beta-magnesium silicide, (110) biaxial strain, ε = +2% by DFT-PBEsol => volume per atom 21.7 Å^3/atom; vs lab value: unstrained Mg2Si (Fm-3m): volume 21.34 Å³/atom (diffraction)
Au2InPd2Sb (P-4m2) by DFT-PBEsol => free-carrier plasma energy averaged over all directions 4.253 eV, Drude plasma frequency for light polarized in the basal plane 4.490 eV, ωp ∥ c 3.733 eV, direction-averaged resistivity scaling figure of merit (ρ0λ) 14.51 10⁻¹⁶ Ω m², ρλ figure of merit for basal-plane transport 14.04 10⁻¹⁶ Ω m², out-of-plane (c-axis) ρλ product 15.54 10⁻¹⁶ Ω m²
Sc3N2 (P-3m1) by DFT-r2SCAN => a 3.211 Å, lattice parameter c 7.921 Å, crystallographic density Dx 3.824 g cm⁻³, mean distance to the closest neighbouring atom 2.198 Å, minimum distance from Sc to its nearest neighbors 2.176 Å, d_max from Sc to its first coordination shell 2.289 Å
AlTeS (Cmcm), at 4.5 GPa by DFT-r2SCAN => volume per atom 21.5 Å^3/atom
ordered Sn0.7Si0.3 (R3m, rhombohedral) by PET-OMAD-S (machine-learned potential) => bulk elastic modulus 49 GPa
ordered Al0.25In0.75Te (Pm-3m, cubic) by DFT-HSE06 => volume per atom 28.7 Å^3/atom
Mo2TaW2N5 (P3m1, trigonal) by r2SCAN+SOC (remark: doubtful: it includes the strain energy of another functional's geometry) => enthalpy of formation -0.50 eV per atom
Ag2Cu3Al2 (C2/m), -3% uniaxial strain along [001], other dimensions held by DFT-r2SCAN => mean distance to the closest neighbouring atom 2.513 Å, minimum distance from Al to its nearest neighbors 2.502 Å, d_max from Al to its first coordination shell 2.966 Å
CdPbTe2 (R3m, rhombohedral) by evGW0@r2SCAN => theoretical electronic band gap 1.24 eV
K2GaCl5 (I4mm, tetragonal) by DFT-r2SCAN => volume per atom 29.4 Å^3/atom
In2Al5As5Bi2 (R3m) by PBEsol+D3 (remark: doubtful: it includes the strain energy of another functional's geometry) => enthalpy of formation -0.19 eV per atom
Sc4P3N (Pm-3m) by RPA@r2SCAN => enthalpy of formation -1.45 eV per atom